DFT results

With r²SCAN+D3(BJ), we obtain for phosphorus (P2/m, No. 10) (+0.5% axial strain in the [010] direction) (remark: without LO-TO splitting) a highest optical phonon frequency at Γ of 474 cm⁻¹. As measured, unstrained P (orthorhombic A17 black phosphorus, Cmce) has a highest zone-centre phonon of 467 cm⁻¹ (Raman).
With PET-MAD-S 1.6 (machine-learned potential), we obtain for AgZrSe₂ (P-3m1, No. 164) (remark: without LO-TO splitting) a highest optical phonon frequency at Γ of 211 cm⁻¹.
With r²SCAN+D3(BJ), we obtain for PtTiNb₂S₈ (P3m1, No. 156) ((0001) in-plane biaxial strain of +2.4%, no out-of-plane cell relaxation) (remark: without LO-TO splitting) a highest optical phonon frequency at Γ of 382 cm⁻¹.
With SevenNet-0+D3(BJ) (machine-learned potential), we obtain for barium aluminum tantalate (Fm-3m, No. 225) (remark: without LO-TO splitting) a highest optical phonon frequency at Γ of 760 cm⁻¹.
Calculations on CaFe₂Al₃ (P4/mmm, No. 123) (shear strain of +2.25% between the [110] and [001] directions) with HSE06 (remark: without LO-TO splitting) yield a highest optical phonon frequency at Γ of 347 cm⁻¹.
With r²SCAN+rVV10, we obtain for V₃Se₂ (I4/mmm, No. 139) (remark: without LO-TO splitting) a highest optical phonon frequency at Γ of 372 cm⁻¹.
With r²SCAN, we obtain for ordered Ga₀.₇₅Al₀.₂₅As₀.₇₅Sb₀.₂₅ (R3m, No. 160) (shear strain of +2.4% between the [0001] and [1-100] directions) (remark: without LO-TO splitting) a highest optical phonon frequency at Γ of 341 cm⁻¹.
With PET-OMAD-S (machine-learned potential), we obtain for rock-salt SnAs (Fm-3m) (at 4 GPa) (remark: without LO-TO splitting) a highest optical phonon frequency at Γ of 118 cm⁻¹.
With HSE06, we obtain for TaV3Ga2C2 (P3m1) (remark: without LO-TO splitting) a highest optical phonon frequency at Γ of 703 cm⁻¹.
Calculations on ordered In₀.₆₂₅Ga₀.₃₇₅P (R3m, No. 160) with r²SCAN (remark: without LO-TO splitting) yield a highest optical phonon frequency at Γ of 376 cm⁻¹.
Calculations on strontium sulfide (R3m, No. 160) with r²SCAN (remark: without LO-TO splitting) yield a highest optical phonon frequency at Γ of 265 cm⁻¹.
Calculations on TeSe2 (R-3m) (+0.5% uniaxial strain along [1-100]) with r²SCAN+D3(BJ) (remark: without LO-TO splitting) yield a highest optical phonon frequency at Γ of 220 cm⁻¹.
Calculations on NbSe2 (P63/mmc) with r²SCAN+D3(BJ) (remark: without LO-TO splitting) yield a highest optical phonon frequency at Γ of 314 cm⁻¹.
Calculations on Ag₂AlBO₄ (I-4, No. 82) with SevenNet-0 (machine-learned potential) (remark: without LO-TO splitting) yield a highest optical phonon frequency at Γ of 862 cm⁻¹.
With PBEsol, we obtain for MoRh6Si (P4/mmm) (remark: without LO-TO splitting) a highest optical phonon frequency at Γ of 269 cm⁻¹.
Calculations on rhenium ditelluride (P6₃/mmc, No. 194) with r²SCAN+rVV10 (remark: without LO-TO splitting) yield a highest optical phonon frequency at Γ of 226 cm⁻¹.
Calculations on W2N (P63/mmc) with PBEsol (remark: without LO-TO splitting) yield a highest optical phonon frequency at Γ of 579 cm⁻¹.
Calculations on OI₂ (I4₁/amd, No. 141) with HSE06+D3(BJ) (remark: without LO-TO splitting) yield a highest optical phonon frequency at Γ of 567 cm⁻¹.
With r²SCAN, we obtain for Rb2AgAuSe2 (P-6m2) (remark: without LO-TO splitting) a highest optical phonon frequency at Γ of 151 cm⁻¹.
With r²SCAN, we obtain for GeS2 (I-42d) (+2.4% uniaxial strain along [110]) (remark: without LO-TO splitting) a highest optical phonon frequency at Γ of 405 cm⁻¹.
With PBEsol, we obtain for TaNbGe (Fmmm, No. 69) (+2% strain along [001], no Poisson relaxation) (remark: without LO-TO splitting) a highest optical phonon frequency at Γ of 297 cm⁻¹.
Calculations on SnMgSe2 (P63mc) (+1.6% uniaxial strain along [1-100], other dimensions held) with r²SCAN+rVV10 (remark: without LO-TO splitting) yield a highest optical phonon frequency at Γ of 298 cm⁻¹.
With PET-OMAD-S (machine-learned potential), we obtain for ordered Ga₀.₅In₀.₅As₀.₅Sb₀.₅ (Pmm2, No. 25) (remark: without LO-TO splitting) a highest optical phonon frequency at Γ of 219 cm⁻¹.
Calculations on InAl₂P₂As (I-4m2, No. 119) with GFN1-xTB (tight binding) (remark: without LO-TO splitting) yield a highest optical phonon frequency at Γ of 389 cm⁻¹.